Computed values

With r²SCAN, we obtain for GaIrFeGe (space group No. 216) a formation enthalpy of -0.07 eV/atom.
Calculations on the (001) surface of PbSbTeSeI (space group Pnma) with r²SCAN+rVV10 yield a surface energy of 0.31 J m-2.
With r²SCAN, we obtain for LuV31C31H (space group I4mm) an average volume per atom of 9.0 Å3/atom.
With r²SCAN, we obtain for bismuth trioxide (space group No. 5) an average volume per atom of 18.2 Å3/atom. Experimentally, Bi2O3 (P-421c) has a volume of 16.91 Å³/atom (diffraction).
Calculations on CsSc3O5 (space group Pmmm) with GGA-PBEsol yield a volumetric mass density of 4.44 g/cc and an energy relative to the most stable decomposition products of 45 meV/atom.
Calculations on Hf9Sc3AsTe23 (space group No. 157) with r²SCAN yield a shear modulus of 14 GPa and an E of 35 GPa.
Calculations on VKRb2Se3S (space group No. 62) with r²SCAN+rVV10 yield a volumetric mass density of 3.50 g/cc, an energy relative to the most stable decomposition products of 7 meV/atom and a cohesive energy Ec of 3.64 eV/atom.
Calculations on a (10-3)-oriented surface of CuMgO4H4 (space group No. 14) with r²SCAN+U+rVV10 (remark: perhaps lowered by a distortion) yield a surface energy of 0.69 J m-2.